We ran r²SCAN+rVV10+SOC on monoclinic C8H8I4 (space group P21/c) and found that its average electron effective mass is 1.70 m_e.
We ran HSE06 on tetragonal V5Ru3 (space group P4/mmm) (+1.5% biaxial strain in the (001) plane) and found that its calculated band gap is 0.00 eV.
When rhombohedral Sc2S2Se (space group R3m) is calculated with r²SCAN+D3(BJ), the formation energy per atom is -2.11 eV/atom.
We ran r²SCAN on cubic BaS (space group Pm-3m) (at 1.5 GPa) and found that its average electron effective mass is 0.38 m_e.
We ran LDA on tetragonal Ti2Ag2CoCuAl2 (space group P-4m2) (remark: doubtful) and found that its maximum atom-resolved spin moment is 0.000 Bohr magnetons.
We ran B3PW91 on Li2BaSiO4 (space group I-42m) (-2% biaxial strain in the (100) plane) and found that its calculated band gap is 6.80 eV.
When CaCuAs (space group P63/mmc) is calculated with SevenNet-l3i5 (machine-learned potential), the formation energy per atom is -0.82 eV/atom.
When orthorhombic Ag2MgCl2Br2 (space group Cmmm) is calculated with r²SCAN, the lowest zone-center optical phonon frequency (negative if imaginary) is 41.03 1/cm.
When cubic Pd7Ge (space group Fm-3m) (+2.4% biaxial strain in the (001) plane, other dimensions held) is calculated with r²SCAN, the mean distance to the closest neighbouring atom is 2.794 Å, the shortest Ge–neighbor distance in the first coordination shell is 2.794 Å and the largest Ge–ligand distance in the first coordination shell is 2.827 Å.
When Pu2SOH2 (space group P-4m2) is calculated with HSE12s, the net spin moment is 1.67 μB per atom.
We ran GLLB-SC on AuTaBr6 (space group R-3) and found that its average electron effective mass is 0.69 m_e.
When zinc-blende SiGe (-3.6% uniaxial strain along [001]) is calculated with LDA, the E_strained − E_unstrained is 9.261 meV atom⁻¹ and the applied uniaxial stress (σ > 0 for tension) is -3.755 GPa.
When cubic CrIr3 (space group Pm-3m) (+0.75% uniaxial strain along [111]) is calculated with r²SCAN, the unit-cell parameter a is 3.812 Å, the crystal density is 18.84 g/cm3, the mean distance to the closest neighbouring atom is 2.688 Å, the shortest Ir–neighbor distance in the first coordination shell is 2.688 Å, the largest Ir–ligand distance in the first coordination shell is 2.704 Å and the mean transverse strain ε_trans is -0.120 %. When unstrained CrIr3 (α', ordered Cu3Au type, Pm-3m) is measured, a = 3.801 Å.
When monoclinic Fe2Te (space group C2/m) is calculated with HSE06, the net spin moment is 1.97 μB per atom.
We ran PET-OMat-S (machine-learned potential) on cubic VTaMoIr (space group F-43m) and found that its formation energy per atom is -0.34 eV/atom.
When orthorhombic Rh5Cu2 (space group Immm) (-2.4% uniaxial strain along [001]) is calculated with r²SCAN+D3(BJ)-ATM, the calculated band gap is 0.00 eV.
We ran WC on rhombohedral CrGaB2O6 (space group R-3) (+2.25% uniaxial strain along [0001]) (remark: doubtful) and found that its hole effective mass (harmonic mean over directions) is 4.141 m_e.
We ran PBEsol on monoclinic Cs2PbF2Br4 (space group C2/m) (remark: doubtful) and found that its hole effective mass (harmonic mean over directions) is 1.105 m_e.
We ran SevenNet-0 (machine-learned potential) on tetragonal Sc2MnAg (space group P4/mmm) and found that its elastic stiffness coefficient c44 is 23.20 GPa, its Voigt-Reuss-Hill Poisson ratio ν_VRH is 0.324, its polycrystalline longitudinal sound velocity is 3.862 km/s, its transverse acoustic velocity v_T in polycrystalline form is 1.972 km/s and its Θ_D (elastic) is 246.8 K.
We ran HSE06+D3(BJ) on 6R-TaSe2 (space group R3m) (-1% uniaxial strain along [11-20]) and found that its volume is 20.0 Å³/atom. As measured, unstrained TaSe2 (P63/mmc) has a volume of 21.75 Å³/atom (diffraction).
We ran r²SCAN+D3(BJ) on Mg3Al2P4 (space group C2/c) (at 6 GPa) and found that its calculated minimum direct band gap is 1.716 eV.
When hexagonal Au2Pb3 (space group P63/mmc) is calculated with MS-PBEl, the near-Fermi-level density of states (DOS, window half-width ≈ 0.2 eV) is 0.484 states/eV per atom.
When tetragonal IrRh6Cd (space group P4/mmm) (on the lattice of IrRh6Zn) is calculated with r²SCAN (remark: doubtful: the average over energy may be far from the value at the Fermi level itself, and can even change the other way), the near-Fermi-level density of states (DOS, window half-width ≈ 0.2 eV) is 0.925 states/eV per atom.
We ran PBEsol on tetragonal Ag2Cu2TiS4 (space group I-42m) and found that its bulk modulus B is 74 GPa.